At the DFT-r2SCAN level, ordered ZnGeP₁.₅Sb₀.₅ [No. 5] (using the Zn₂Ge₂P₃As cell parameters) (remark: without LO-TO splitting) shows a maximum zone-center phonon frequency (no LO-TO splitting) of 402 cm-1.

At the PBEsol on HSE06 bands + SOC level, ordered Ga₀.₅Al₀.₅N [No. 129] (under 5 GPa pressure) shows an orientation-averaged electron mobility at 300 K of 556.7 cm²/Vs, a 300 K electron mobility parallel to the basal plane of 597.1 cm²/Vs, an electron mobility (∥ c, 300 K) of 475.7 cm²/Vs, a directionally averaged hole mobility at 300 K of 147.2 cm²/Vs, a basal-plane hole mobility at 300 K of 136.1 cm²/Vs and a mobility of holes in the c direction at 300 K of 169.3 cm²/Vs. When Ga0.5Al0.5N (alloy, P63mc) is measured, the electron mobility is 74 cm²/(V s) (film, 4.4e+18 carriers per cm³, n-type, Si-In co-doped) and the electron mobility is 33.6 cm²/(V s) (film, doped, 1.4e+18 carriers per cm³, 295 K, Hall mobility, van der Pauw Hall effect). When Ga0.5Al0.5N (alloy, wurtzite, P63mc) is measured, the hole mobility is 2.7 cm²/(V s) (film, 2.2e+17 carriers per cm³, p-type, Mg-doped, on AlN/sapphire template).

At the DFT-PBEsol level, Mg₃Zn₂CdCl₆ [No. 12] (remark: doubtful: it relaxed to a cell whose proportions differ from the given one's by over 8%) shows a me* of 0.14 m_e.

According to MACE-MPA-0 (machine-learned potential), Ba₆ZrTe₃Se₅ [No. 42] has a lowest zone-center optical phonon frequency (negative if imaginary) of 38.30 cm-1.

At the DFT-r2SCAN level, ordered ZnS₀.₆Te₀.₄ [No. 5] ([010] axis strained uniaxially by +1.5%) shows a cell volume per atom of 22.9 Å3/atom.

At the MACE-MPA-0 (machine-learned potential) level, WTi3C4 [Pmm2] shows a lowest zone-center optical phonon frequency (negative if imaginary) of 107.4 cm-1.

According to MACE-MPA-0 (machine-learned potential), TiTa3Nb2C6 [P3m1] has a cell volume per atom of 11.1 Å3/atom.

According to HLE17, ordered Cd₀.₃₇₅Hg₀.₆₂₅S₀.₇₅Se₀.₂₅ [No. 156] has a me* of 0.08 m_e.

At the vdW-DF-cx level, NiAs-type NbS [No. 194] shows a cell volume per atom of 15.3 Å3/atom. Experiment gives it a volume of 15.42 Å³/atom (diffraction).

At the DFT-PBEsol level, MgZn₂Se₃ [No. 119] (-2% isotropic strain within the (001) plane) shows a lowest zone-center optical phonon frequency (negative if imaginary) of 45.45 cm-1, an average κL at 300 K of 11.49 W m⁻¹ K⁻¹, a phonon thermal conductivity perpendicular to the c-axis at 300 K of 12.89 W m⁻¹ K⁻¹ and an average κL at 300 K (isotopically pure) of 11.96 W m⁻¹ K⁻¹. When unstrained MgZn2Se3 (alloy, P63mc) is measured, the thermal conductivity is 2.287 W/(m K) (295 K, photopyroelectric calorimetry).

At the DFT-PBEsol level, ordered Al₀.₂₅Sc₀.₂₅In₀.₅N [No. 65] shows a me* of 0.16 m_e.

At the DFT-r2SCAN level, NbMoSi₄ [No. 12] (under 1.5 GPa pressure) shows a lowest zone-center optical phonon frequency (negative if imaginary) of 201.3 cm-1.